(101) In5 Ni1 Pd4 surface (No. 123), film 12.6 angstroms in thickness; DFT (r2SCAN); avg. NN distance rNN 2.711 Å; extent of the slab's atomic coordinates along the surface normal 11.72 Å; minimum distance between any two atoms 2.605 Å
Ba1 N2 Ti1 (No. 129), neutral Ti vacancy (VTi), 32-atom supercell, elemental reference states; hybrid DFT (HSE06) (remark: doubtful: it includes the strain energy of another functional's geometry); formation enthalpy 11.5 eV
YSi2, (110) film, about 8 Å thick; HISS+SOC; work function 3.9 eV
FeMoO4Cl (P4/nmm), sheet, 2 layers; HSE03 (remark: not the ground state); maximum atom-resolved spin moment 4.155 Bohr magnetons
BaCa3Pd (I4mm); DFT (r2SCAN); a 5.805 Å; lattice parameter c 11.83 Å
Zr2CuAs4 (P-4m2), neutral Cu vacancy, 28-atom cell; hybrid DFT (HSE06); density of states N(E) averaged over approximately EF ± 0.4 eV 0.191 states/eV per atom
BaBi3 (Pm-3m), (311) surface, 6.1 Å film; DFT (r2SCAN); work function 3.4 eV
chalcopyrite silver gallium selenide, Cd atom occupying an Ag lattice site (CdAg), substitution level 1/8; r2SCAN+rVV10; substitutional energy 0.3 eV
Ba2 Ir1 O4 (No. 123); DFT (r2SCAN) (remark: not the ground state); maximum atom-resolved spin moment 1.355 Bohr magnetons; vs experimental value: Ba2 Ir1 O4 (I4/mmm): ordered moment 0.34 μB (for Ir, muon spin rotation)
Mg2YAg (Cmcm); DFT (r2SCAN); a 4.439 Å; length of lattice vector b 10.42 Å; lattice parameter c 8.067 Å
Ba1 Rh2 Zn1 (No. 166); r2SCAN+SOC; formation energy -0.4 eV atom⁻¹
Hg3 Se2 Te1 (No. 36); Stillinger-Weber (force field); shear modulus (VRH average) 17.11 GPa; Young's modulus (Voigt–Reuss–Hill average) 45.90 GPa; highest zone-center phonon frequency of the computed cell 213.2 cm^-1; ν_VRH 0.341; vL (polycrystal) 2.940 km s⁻¹; transverse sound velocity vt of the polycrystalline aggregate 1.443 km s⁻¹